We ran LDA on SrCuSi$_{2}$ (Cmcm, orthorhombic) and found that its density of states within about 0.2 eV of the Fermi level is 0.350 states/eV per atom.
When CsRbAgBi (P2$_{1}$/m, monoclinic) is calculated with r2SCAN, the hole mass (harmonic mean over directions) is 2.135 m_e.
When Cs2AuH5 (I4mm) (-1% biaxial strain in the (001) plane) is calculated with SevenNet-l3i5 (machine-learned potential), the energy relative to the unstrained cell is 0.251 meV/atom and the mean in-plane stress, positive in tension is -0.181 GPa.
When PbTiO$_{3}$ (lead titanate) (Amm2, orthorhombic) is calculated with PBEsol, the density is 8.146 g/cm³, the mean distance to the nearest neighbour is 1.982 Å, the lattice constant a is 3.888 Å, the lattice constant b is 5.587 Å, the lattice constant c is 5.687 Å and the mean distance from the Pb site to its 12 nearest neighbours is 2.813 Å. In experiments on PbTiO3 (perovskite, P4mm), the density is 8.014 g/cm³ (from unit-cell volume).
When Sc$_{3}$Ti$_{2}$N$_{4}$ (R$\bar{3}$m, rhombohedral) (fixed Sc$_{3}$Zr$_{2}$N$_{4}$ cell) is calculated with PBEsol, the computed band gap is 0.00 eV.
When Pt$_{3}$TiTeSe$_{7}$ (Cm, monoclinic) (+1.6% biaxial strain parallel to (001)) is calculated with rev-vdW-DF2, the density of states within about 0.4 eV of the Fermi level is 0.302 states/eV per atom, the energy relative to the unstrained cell is 2.377 meV/atom and the mean in-plane stress, positive in tension is 1.131 GPa.
We ran SCAN on In$_{2}$Al$_{5}$P$_{3}$As$_{4}$ (R3m, rhombohedral) and found that its hole mass (harmonic mean over directions) is 0.271 m_e.
When ScGa$_{2}$Al$_{2}$ (I4/mmm, tetragonal) is calculated with r2SCAN (remark: doubtful: two programs disagree under PBEsol), the volume is 17.8 Å³/atom.
We ran PBEsol on BaHfV$_{2}$O$_{8}$ (P$\bar{3}$m1, trigonal) and found that its volume is 16.3 Å³/atom.
We ran PET-OMat-S (machine-learned potential) on antifluorite magnesium silicide and found that its shear modulus (Hill average) is 45.83 GPa, its Young's modulus (Hill average) is 110.0 GPa, its elastic constant C11 is 126.9 GPa, its elastic constant C12 is 28.28 GPa, its elastic constant C44 is 43.64 GPa and its Poisson's ratio (Hill average) is 0.200. Experiment gives Mg2Si (Fm-3m) a shear modulus of 47.6 GPa (single crystal, isotropic average of measured single-crystal elastic constants), a Young's modulus of 120 GPa (antifluorite), a C11 of 121 GPa (300 K), a C12 of 22 GPa, a C44 of 46.4 GPa (single crystal, 298 K, adiabatic) and a Poisson's ratio of 0.18.
When KInBiH (P3m1) is calculated with HSE06, the computed band gap is 0.49 eV.
We ran M06-HF on KAg2PCl6 (R3) and found that its computed smallest direct gap is 9.425 eV.
When Fe3Ni7 (C2/m) (+4.5% biaxial strain in the (001) plane) is calculated with MEAM (force field), the energy relative to the unstrained cell is 41.37 meV/atom and the mean in-plane stress, positive in tension is 12.32 GPa.
We ran PET-OMat-S+D3(BJ) (machine-learned potential) on C17H10FN3O2 (P-1) (remark: doubtful: the cell isn't fully relaxed; without LO-TO splitting) and found that its highest zone-center phonon is 3238 cm-1.
When BaSrRu$_{2}$Rh$_{4}$In$_{8}$ (P2/m, monoclinic) is calculated with r2SCAN, the formation energy is -0.37 eV/atom.
We ran HLE17 on C$_{10}$H$_{14}$O$_{4}$Pt (P$\bar{1}$, triclinic) (remark: doubtful) and found that its electron effective mass is 4.40 m_e.